{"formula": "tetragonal MnFeNi", "sg": "I4mm, No. 107", "xc": "vdW-DF-cx", "mean density of states in a window of roughly ±0.4 eV centred on EF [states/eV per atom]": 1.253, "largest single-site spin moment (m_max) [μ_B]": 2.000}
{"formula": "Si4GeSn3", "sg": "Cm", "xc": "vdW-DF-cx", "mean density of states in a window of roughly ±0.2 eV centred on EF [states/eV per atom]": 0.030}
{"formula": "YPb2TaO6", "sg": "Pmm2", "xc": "DFT-r2SCAN", "atomic volume [Å^3/atom]": 16}
{"formula": "hexagonal W4MoN5", "sg": "P-6m2, No. 187", "case": "+2% strain applied along the [0001] axis", "xc": "DFT-PBE", "mean density of states in a window of roughly ±0.2 eV centred on EF [states/eV per atom]": 0.572}
{"formula": "PbSn3S4", "sg": "R-3m", "case": "at 3 GPa", "xc": "DFT-PBE", "atomic volume [Å^3/atom]": 24}
{"formula": "CdHgS2", "sg": "R3m", "case": "+1% uniaxial strain along [11-20], other dimensions held", "xc": "DFT-PBE", "wavenumber of the lowest-lying optical phonon at the Brillouin zone centre (negative if imaginary) [cm^-1]": 32.06}
{"formula": "monoclinic Nb3Cr2N5", "sg": "C2/m, No. 12", "xc": "DFT-PBE", "enthalpy of formation [eV per atom]": -0.7}
{"formula": "Ga2AsBi", "sg": "P-4m2", "case": "-0.75% biaxial strain in the (110) plane", "xc": "AM05", "remark": "without LO-TO splitting", "highest phonon wavenumber at q = 0 (without LO–TO splitting) [cm^-1]": 229}
{"formula": "hexagonal TaAl2", "sg": "P6222, No. 180", "case": "at 8 gigapascals", "xc": "DFT-PBEsol", "atomic volume [Å^3/atom]": 16}
{"formula": "rhombohedral MnGeO3", "sg": "R3c, No. 161", "xc": "rigid-ion Morse (force field)", "remark": "doubtful", "arithmetic mean of the Voigt and Reuss shear moduli [GPa]": 114.4, "Hill-averaged Young's modulus [GPa]": 290.7, "Poisson's ratio (Hill)": 0.270, "isotropic aggregate VP [km s⁻¹]": 7.879, "transverse sound velocity vt of the polycrystalline aggregate [km s⁻¹]": 4.421, "θD^el [K]": 680.8, "expt.": "MnGeO3 (ilmenite structure, R-3): longitudinal speed of sound 6.96 km/s (polycrystal), transverse speed of sound 3.61 km/s (polycrystal); MnGeO3 (orthopyroxene (enstatite type), Pbca): Debye temperature 230 K (calorimetric, from heat capacity between 15.6 and 29 K)"}
{"formula": "tetragonal CdZnSe2", "sg": "P-4m2, No. 115", "xc": "DFT (LDA)", "atomic volume [Å^3/atom]": 24}
{"formula": "orthorhombic Fe7Co5Ni2", "sg": "Cmmm, No. 65", "case": "shear strain of +2.25% between the [100] and [001] directions", "xc": "DFT-PBE", "net spin moment [μB per atom]": 2.1}
{"formula": "Ba2TiSnO6", "sg": "Amm2", "xc": "LDA+U", "atomic volume [Å^3/atom]": 13}
{"formula": "monoclinic AsSb3Se3Te3", "sg": "Cm, No. 8", "case": "at 2 gigapascals", "xc": "PBE+D3(BJ)", "atomic volume [Å^3/atom]": 27}
{"formula": "orthorhombic CdTiH3F3", "sg": "Pmmm, No. 47", "case": "-2.4% strain applied along the [010] axis", "xc": "DFT-PBEsol", "cell length a [Å]": 3.648, "b [Å]": 3.728, "lattice parameter c [Å]": 8.637, "density [g/cc]": 3.114, "mean nearest-neighbour (NN) spacing [Å]": 1.835, "shortest center-to-vertex distance in the Cd coordination polyhedron [Å]": 1.824}
{"formula": "hexagonal diamond Si", "sg": "P63/mmc", "xc": "PBEsol0", "theoretical energy band gap [eV]": 1.7, "expt.": "band gap 1.2 eV (4-layer polytype, optical transmission)"}